Calculated properties

Ba2CuP2 (Cmc21) by PET-OMAD-S (machine-learned potential) → formation energy -0.74 eV per atom
AgZn₂GaS₄ (silver zinc gallium sulfide) (Aem2, No. 39) by DFT-PBEsol → ΔE vs. I-42m order 21.00 meV/atom
WCo2Pt (I4/mmm), at 5 GPa by DFT-r2SCAN (remark: doubtful) → magnetic moment 0.00 μ_B/atom
Al₂InN₂Sb (P3m1, No. 156) by PET-OMAD-S (machine-learned potential) → lowest Γ-point phonon frequency excluding acoustic modes (imaginary reported as negative) 27.72 cm⁻¹
Sn3GeTe4 (Pmmm) by rev-vdW-DF2 (remark: doubtful: it includes the strain energy of another functional's geometry) → ΔE vs. P2/c order 1.743 meV/atom
LaPtPdIn2 (P4/nmm), +1.5% shear strain between [110] and [001] by DFT-PBEsol → mean nearest-neighbor separation 2.787 Å, d_min(Pt–first shell) 2.665 Å, first-shell Pt bond distance (max.) 2.801 Å
AlSc₂BN₄ (P-6m2, No. 187) by DFT-r2SCAN → calculated minimum vertical band gap 0.750 eV
Cu₅Si (copper silicide) (Amm2, No. 38) by PET-MAD-S 1.6 (machine-learned potential) → formation energy -0.01 eV per atom
Mn₂LaSiN (Cmcm, No. 63), uniaxially strained by +1.5% along [100], zero transverse strain by DFT-HSE06 → magnetic moment 0.00 μ_B/atom
GaAl₂Zn₃Au₃Zr₃ (P-1, No. 2) by PET-OMat-S (machine-learned potential) → lowest Γ-point phonon frequency excluding acoustic modes (imaginary reported as negative) 45.39 cm⁻¹
Fe-Sn-Pb compound FeSnPb (Ima2, No. 46), magnetic ordering: ferromagnetic by DFT-r2SCAN → DOS near EF (about ±0.4 eV) 0.572 states/eV per atom, spin polarisation in the vicinity of the Fermi level -35.29 %, maximum atom-resolved spin moment 2.941 Bohr magnetons
Mg-Nb-Sc compound Mg₂Nb₂Sc (I4/mmm, No. 139) by SevenNet-0 (machine-learned potential) → mean atomic volume 20.0 Å³ per atom
TaTe₃Se (Ama2, No. 40) by DFT-PBEsol → lowest Γ-point phonon frequency excluding acoustic modes (imaginary reported as negative) 68.38 cm⁻¹
HfSnPtTe₆ (hafnium tin platinum telluride) (P3m1, No. 156) by HSEsol → calculated band gap 0.00 eV
MoSeTe (Cm, No. 8) by r²SCAN+rVV10 → mh* (harmonic average over directions) 1.180 m0
RuPt₄NiSi₄ (ruthenium platinum nickel silicide) (Amm2, No. 38), uniaxially strained by +1% along [100] by PET-OMat-S (machine-learned potential) → mean atomic volume 14.5 Å³ per atom
SrPdF₅ (strontium palladium fluoride) (Immm, No. 71), with the lattice vectors of CaPdF₅ by DFT-r2SCAN → mean nearest-neighbor separation 1.985 Å, mean distance d_avg of the 6 nearest atoms from the Sr site 2.354 Å
ScH3 (R-3c), at 10 GPa by DFT-PBEsol → DOS near EF (about ±0.2 eV) 0.117 states/eV per atom
Sc2Si4O11 (P-1) by r²SCAN+rVV10 → mean atomic volume 14.2 Å³ per atom
Mn3FePt4 (P4/mmm), on the lattice of Mn3FeCo4 by DFT-PBEsol → DOS near EF (about ±0.2 eV) 1.367 states/eV per atom, spin polarisation in the vicinity of the Fermi level -42.11 %, maximum atom-resolved spin moment 2.751 Bohr magnetons, magnetocrystalline anisotropy per atom (positive favours an easy axis over an easy plane) 0.081 meV/atom, magnetocrystalline anisotropy constant K (K > 0 for an easy axis) 1.176 MJ/m³, atomic orbital magnetic moment (most magnetic element) 0.041 Bohr magnetons
Ga7As3Sb4 (R3) by DFT-r2SCAN → formation energy -0.31 eV per atom
Y4AsC2Se (P2/m) by DFT-r2SCAN → DOS near EF (about ±0.2 eV) 0.440 states/eV per atom, shear modulus (VRH average) 56.49 GPa, Young's modulus (Voigt–Reuss–Hill average) 143.1 GPa, ν_VRH 0.267, vL (polycrystal) 5.688 km/s, aggregate shear-wave velocity VS 3.209 km/s
Ag₃AsSe₃ (R3c, No. 161) by HSE06@PBE → calculated band gap 1.40 eV
Ba5V5O14 (P-3m1), +1% biaxial strain in the (0001) plane by DFT-r2SCAN → cell length a 5.832 Å, c-axis lattice parameter 11.98 Å, density 5.484 g/cm3, mean nearest-neighbor separation 2.040 Å, d_min(O–first shell) 1.700 Å, first-shell O bond distance (max.) 2.012 Å; vs experimental value: unstrained Ba5V5O14 (P-3m1): a = 5.78, c = 11.897 Å (powder, Guinier XRD)
Ta-Co compound Ta₂Co (I4/mcm, No. 140), uniaxially strained by -1.6% along [001] by DFT-PBEsol → calculated band gap 0.00 eV; vs experimental value: unstrained Ta2Co (C16, I4/mcm): band gap = 0 eV (a metal, no gap)
Mg₆NAsBi₂ (Fm-3m, No. 225) by MACE-MPA-0 (machine-learned potential) → shear modulus (VRH average) 20.80 GPa, Young's modulus (Voigt–Reuss–Hill average) 55.25 GPa, elastic stiffness constant C11 86.43 GPa, elastic stiffness constant C12 37.10 GPa, elastic stiffness constant C44 18.56 GPa, ν_VRH 0.328
AlSiO₃ (P-31m, No. 162), uniaxially strained by +2% along [1-100], zero transverse strain by DFT-r2SCAN (remark: doubtful) → electron band mass 1.18 m0
anatase (TiO₂), uniaxially strained by -0.5% along [100] by DFT-HSE06 → absorption edge at α = 10 μm⁻¹ 4.231 eV, real refractive index (589 nm) 2.264, optical constant k at λ = 589 nm 0.000, real refractive index (193 nm) 2.227, optical constant k at λ = 193 nm 1.113; vs experimental value: unstrained TiO2 (anatase, I41/amd): refractive index = 2.55 (visible)
Zr3TiO8 (Cmmm) by DFT-PBEsol → formation energy -3.35 eV per atom
rhombohedral Cr₂Se₃, (0001) biaxial strain, ε = -1% by optB86b-vdW → magnetic moment 1.20 μ_B/atom
ordered SnSe₀.₇₅Te₀.₂₅, sheet, biaxially strained in plane by +1.5% by DFT (LDA) → electron band mass 0.17 m0
MnBAsO (Pmc2₁, No. 26) by DFT-PBEsol → maximum atom-resolved spin moment 3.411 Bohr magnetons